Crystal	Space group	measured	Theory	Remark	Result
BiCo2GaO5	P21/c	-	r2SCAN+U+rVV10	-	maximum on-site magnetic moment 2.51 μ_B; magnetic polarization J 0.00 T; ferromagnetic stabilization energy relative to the lowest competing magnetic order -13 meV per magnetic atom
Mn2GeWO6	P21/c, monoclinic	-	r2SCAN+U	-	maximum on-site magnetic moment 4.17 μ_B; magnetic polarization J 0.89 T; ferromagnetic stabilization energy relative to the lowest competing magnetic order -62 meV per magnetic atom
MgV2TcO6	R3, rhombohedral	-	r2SCAN meta-GGA	-	maximum on-site magnetic moment 1.51 μ_B; magnetic polarization J 0.11 T; Fermi-level spin polarization magnitude 100 %; ferromagnetic stabilization energy relative to the lowest competing magnetic order -176.2 meV per magnetic atom
Zr2FeN	P63/mmc, hexagonal	-	DFT (PBEsol)	-	maximum on-site magnetic moment 1.23 μ_B; magnetic polarization J 0.17 T; Fermi-level spin polarization magnitude 7 %; ferromagnetic stabilization energy relative to the lowest competing magnetic order 7 meV per magnetic atom
BaFe2S4	I422	-	r2SCAN meta-GGA	-	maximum on-site magnetic moment 3.30 μ_B; magnetic polarization J 0.00 T
Co2InAlO6	P-1, triclinic	-	r2SCAN+U	-	maximum on-site magnetic moment 2.82 μ_B; magnetic polarization J 0.00 T; ferromagnetic stabilization energy relative to the lowest competing magnetic order -31.4 meV per magnetic atom
Mn3WO6	R3, rhombohedral	ordered moment 4.2 μB (Ni3TeO6-type, for Mn, 5 K, neutron powder diffraction)	r2SCAN+U	-	maximum on-site magnetic moment 4.19 μ_B; magnetic polarization J 0.51 T; ferromagnetic stabilization energy relative to the lowest competing magnetic order -33 meV per magnetic atom
Rb4MgCr3Cl12	Im-3, cubic	-	r2SCAN+rVV10	-	maximum on-site magnetic moment 3.45 μ_B; magnetic polarization J 0.29 T; ferromagnetic stabilization energy relative to the lowest competing magnetic order 38.8 meV per magnetic atom
FeTiAsSe2	C2/m, monoclinic	-	r2SCAN+rVV10	-	maximum on-site magnetic moment 2.95 μ_B; magnetic polarization J 0.00 T; Fermi-level spin polarization magnitude 0.00 %; ferromagnetic stabilization energy relative to the lowest competing magnetic order -67 meV per magnetic atom
KSrNbMoO6	Fddd, orthorhombic	-	r2SCAN meta-GGA	-	maximum on-site magnetic moment 0.70 μ_B; magnetic polarization J 0.00 T; Fermi-level spin polarization magnitude 0.00 %; ferromagnetic stabilization energy relative to the lowest competing magnetic order -38 meV per magnetic atom
BiCu4O4	P-1, triclinic	-	r2SCAN+rVV10	-	maximum on-site magnetic moment 0.54 μ_B; magnetic polarization J 0.10 T; Fermi-level spin polarization magnitude 81 %
chromium monoselenide	P42/mmc, tetragonal	CrSe (phase not stated): ordered moment 2.9 μB (for Cr, in the basal plane, only the component perpendicular to c; non-collinear umbrella structure, total moment is larger, neutron diffraction)	r2SCAN meta-GGA	-	maximum on-site magnetic moment 3.54 μ_B; magnetic polarization J 0.98 T; ferromagnetic stabilization energy relative to the lowest competing magnetic order 5.5 meV per magnetic atom
La-4310	Cmce, orthorhombic	-	r2SCAN meta-GGA	the magnetic order is undecided	maximum on-site magnetic moment 1.30 μ_B; magnetic polarization J 0.23 T; Fermi-level spin polarization magnitude 100 %; ferromagnetic stabilization energy relative to the lowest competing magnetic order 0.0 meV per magnetic atom
Ta3Te5	C2/m	-	r2SCAN+rVV10	the magnetic order is undecided	maximum on-site magnetic moment 0.27 μ_B; magnetic polarization J 0.00 T; Fermi-level spin polarization magnitude 0.00 %; ferromagnetic stabilization energy relative to the lowest competing magnetic order -1 meV per magnetic atom
BaFe2TiO6	C2/c, monoclinic	-	r2SCAN+U	-	maximum on-site magnetic moment 3.73 μ_B; magnetic polarization J 0.00 T; ferromagnetic stabilization energy relative to the lowest competing magnetic order -168 meV per magnetic atom
Al2VO4	Cmcm, orthorhombic	-	r2SCAN+U	-	maximum on-site magnetic moment 2.09 μ_B